Lattice constant a, by material and method

EuRu2As2 (I4/mmm): calculated: PBEsol 4.154 Å | lab: 4.172 Å (polycrystal, powder XRD)
Rh2FeSb (I4/mmm): calculated: PBEsol 3.986 Å; PBE 4.046 Å; r2SCAN 4.03 Å | lab: 5.75 Å (tetragonally distorted Heusler, axis of the distorted Heusler cell); 4.07 Å
trigonal Se (P3121): calculated: PBE 4.506 Å; HSE06+D3 4.568 Å; r²SCAN+rVV10 4.297 Å | lab: 4.366 Å (hexagonal (hP3)); 4.36 Å (298 K, crystalline); 4.364 Å (300 K); 4.35 Å (286 K)
ScAuAl (P-62c): calculated: r2SCAN 7.131 Å | lab: 7.229 Å (single crystal, 295 K, single-crystal X-ray diffraction)
Pa3P4 (I-43d): calculated: r2SCAN 8.292 Å | lab: 8.242 Å (diffraction)
LiYbPb (P-6m2): calculated: r2SCAN 4.868 Å | lab: 4.918 Å (293 K, diffraction)
YbB6 (Pm-3m): calculated: PBE0 4.133 Å; HSE06 4.131 Å; LDA 4.058 Å | lab: 4.14 Å (cubic); 4.148 Å (polycrystal)
KBS2 (R-3c): calculated: HSE06 15.7 Å | lab: 15.52 Å (diffraction)
Na5Co2S4Br (I4mm): calculated: PBEsol 8.971 Å | lab: 9.146 Å (single crystal, 293 K, single-crystal X-ray diffraction)
alpha-ThSi2: calculated: r2SCAN 4.141 Å | lab: 4.13 Å (ThSi2 type); 4.126 Å (α, ThSi2 type)
L12 VCo3: calculated: r2SCAN 3.476 Å; PBEsol 3.466 Å | lab: 3.564 Å (polycrystal, X-ray diffraction); 3.562 Å (polycrystal, X-ray diffraction)
A15 V3Sn: calculated: LDA 4.852 Å; r2SCAN 4.935 Å; PBEsol 4.9 Å | lab: 4.94 Å (powder)